Zr5Se4 (I4/m) by BEEF-vdW => density of states within about 0.2 eV of the Fermi level 0.676 states/eV per atom
ScHf₂Al₉ (P4/mmm, #123), neutral vacancy on the aluminum sublattice (site 4 of 4), 24 atoms per supercell, pure elements as reference by DFT-r2SCAN => defect formation energy 1.44 eV
TaNi2P2 (P-3m1) by DFT-PBEsol => energy of formation -0.71 eV/atom
Mg₂Zn₄S₃Se₃ (Pm, #6), bromine-on-selenium substitution (site 3 of 3), substituted fraction x = 1/6 by SevenNet-l3i5 (machine-learned potential) => substitution energy 0.23 eV
chalcopyrite zinc silicon phosphide, ruthenium-on-silicon substitution, dopant: Ru, 25% by DFT-HSE06 => lattice constant a 5.397 Å, lattice constant c 10.52 Å, mean distance from the doped site to its 4 nearest neighbours 2.249 Å, change in volume per atom 0.244 %
Mn₃Cu₄Ge₂ (P6̄2m, #189), (101̄0) surface, 6.0 Å thick film by HISS => net moment 1.46 μB/atom
YZnGa₂ (P4/mmm, #123) by DFT-PBEsol => density of states within about 0.4 eV of the Fermi level 0.341 states/eV per atom
MgPdF₆ (R3̄, #148), (101̄0) surface, 7.2 Å thick film by SG4 => work function 8.41 eV
Mg₃RhCu₂ (P4/mmm, #123), (110) surface, 8.9 Å thick film by DFT-HSE06 (remark: doubtful: it includes the strain energy of another functional's geometry) => surface energy 1.30 J/m2
Au₃Cu (Pm3̄m, #221), tantalum-on-gold substitution, substituted fraction x = 1/24 by DFT-HSE06 => density of states within about 0.4 eV of the Fermi level 0.306 states/eV per atom
Mg2Cu3P (P63/mmc) by PET-OMat-S (machine-learned potential) => energy of formation -0.25 eV/atom
RhSb (Pnma), (001) surface, 6.3 Å film by HSEsol => calculated band gap 0.00 eV
Co2Ni (I4/mmm), (110) surface, 5.2 Å film by DFT-r2SCAN => net moment 1.52 μB/atom
Ga15NiSb16 (I-43m) by TM (remark: doubtful: the moment doesn't fit the electron count, so bands are partly filled on this k-mesh) => largest spin moment on one atom 0.774 μB
ordered GaAs₀.₆Sb₀.₄ (I4̄m2, #119), (100) surface, 8.3 Å thick film by DFT-HSE06 => calculated band gap 1.18 eV; vs lab value: GaAs0.6Sb0.4 (alloy, F-43m): band gap 0.95 eV (298 K, E0 transition; flash-evaporated films and bulk samples, optical measurement)
CaY3Ag4 (P4/mmm), neutral Ca vacancy, 32-atom cell by DFT-r2SCAN => mean outward shift of the defect site's first shell of neighbours 0.086 Å, largest shift of a host atom 0.143 Å
ordered PbSe₀.₂₅Te₀.₇₅ (Pm, #6), antimony-on-lead substitution (site 3 of 4), substituted fraction x = 1/16 by DFT-r2SCAN => substitution energy 1.70 eV
ordered Mg₀.₅Cd₀.₂₅Hg₀.₂₅Te₀.₂₅Se₀.₇₅ (P1, #1) by DFT-HSE06 (remark: doubtful: it includes the strain energy of another functional's geometry) => energy of mixing from Mg2CdHgTe4 and Mg2CdHgSe4 in the I-4 structure 8.163 meV/atom
TiNi₃Al₄ (I4/mmm, #139) by SevenNet-0 (machine-learned potential) => volume 13.1 Å³/atom
Ca₂PtAu (Amm2, #38), lanthanum-on-calcium substitution (next to 4 Au and 3 Pt), substituted fraction x = 1/12 by DFT-r2SCAN => lattice constant a 4.513 Å, lattice constant b 3.990 Å, lattice constant c 10.74 Å, mean distance from the doped site to its 7 nearest neighbours 3.065 Å, change in volume per atom 1.181 %
CdZn4S3Se2 (I-4m2), (100) surface, 3.9 Å film by DFT-r2SCAN => electron affinity 3.22 eV
Cu₂GeTeSe₂ (Cmc2₁, #36) by DFT-HSE06 => onset of strong absorption (10 per μm) 1.591 eV, reflectance at 589 nm 37.36 %, refractive index at 589 nm 3.427, extinction coefficient at 589 nm 1.512, refractive index at 193 nm 2.415, extinction coefficient at 193 nm 1.846
Pt (platinum) (I4/mmm, #139), (110) surface, 11.9 Å thick film by DFT-PBEsol => calculated band gap 0.00 eV; vs lab value: bulk Pt (Fm-3m): band gap 0 eV (a metal, no gap)
ordered Cs₀.₅Rb₀.₅YSe₂ (P6̄m2, #187), neutral vacancy on the yttrium sublattice, 32-atom supercell by DFT (LDA) (remark: doubtful) => net spin moment of the cell 1.024 μB